Simulation summary

Formula & Symmetry & System & Functional & Remark & Result & measured \\
\hline
AgHF$_2$ (silver bifluoride) & #166 & - & PBE & - & mean electronic relative permittivity 2.437 & - \\
ScSbSe$_2$Te & #160 & - & HSE03 & - & calculated band gap 1.27 eV & - \\
α-titanium & - & - & PBEsol & - & volume 16.7 Å³/atom & volume 17.64 Å³/atom (diffraction) \\
Ni$_2$OTe & #11 & - & PBE+U & - & density of states within about 0.2 eV of the Fermi level 0.273 states/eV per atom; spin polarisation near the Fermi level 70.15 %; largest spin moment on one atom 1.635 μB & - \\
InGaAsSb & #160 & uniaxially strained by +1% along [0001] & PBEsol & - & mean transverse strain -0.264 % & - \\
HfSiO$_4$ (hafnium silicate) & #65 & - & BLYP & without LO-TO splitting & highest zone-center phonon frequency 815 cm-1 & HfSiO4 (I41/amd): highest zone-centre phonon 1022 cm⁻¹ (powder, Raman spectroscopy) \\
In4Al2AsSb5 & P3m1 & - & SevenNet-0 (machine-learned potential) & - & shear modulus (Hill average) 12.91 GPa; Young's modulus (Hill average) 35.09 GPa; elastic constant C11 55.98 GPa; elastic constant C12 33.18 GPa; elastic constant C13 31.94 GPa; elastic constant C33 69.17 GPa & - \\
Ti2CSn MAX phase & P63/mmc & - & PET-MAD-S 1.6 (machine-learned potential) & - & volume 15.0 Å³/atom & - \\
Hf$_3$Ni$_2$Ge$_3$ & #63 & - & PBE & - & net magnetic moment 0.00 μB/atom & - \\
rutile SnO2 & P42/mnm & -1.5% biaxial strain in the (001) plane & PET-OMat-S (machine-learned potential) & - & volume 12.4 Å³/atom & unstrained SnO2 (P42/mnm): volume 11.91 Å³/atom (diffraction) \\
InS (indium monosulfide) & #12 & - & optB88-vdW & without LO-TO splitting & highest zone-center phonon frequency 282 cm-1 & InS (Pnnm): highest zone-centre phonon 317.6 cm⁻¹ (single crystal, 300 K, Raman scattering) \\
GeScSbSe$_4$ & #119 & uniaxially strained by -2.4% along [001] & PET-OMat-S (machine-learned potential) & - & energy relative to the unstrained cell 5.889 meV/atom; uniaxial stress, positive in tension -3.238 GPa & - \\
CdZn$_3$Te$_4$ & #156 & uniaxially strained by +1.5% along [0001] & PBE & - & energy relative to the unstrained cell 1.487 meV/atom; uniaxial stress, positive in tension 1.077 GPa & - \\
MgFeAs2O7 & C2 & - & PBE+U & - & net magnetic moment 0.36 μB/atom & - \\
zinc-blende GaAs & F-43m & -1.6% biaxial strain in the (001) plane & PBE & without LO-TO splitting & highest zone-center phonon frequency 259 cm-1 & unstrained GaAs (F-43m): highest zone-centre phonon 267.5 cm⁻¹ (zone-centre TO phonon) \\
MgGeNAs & #156 & - & MACE-MPA-0 (machine-learned potential) & - & bulk modulus 81 GPa & - \\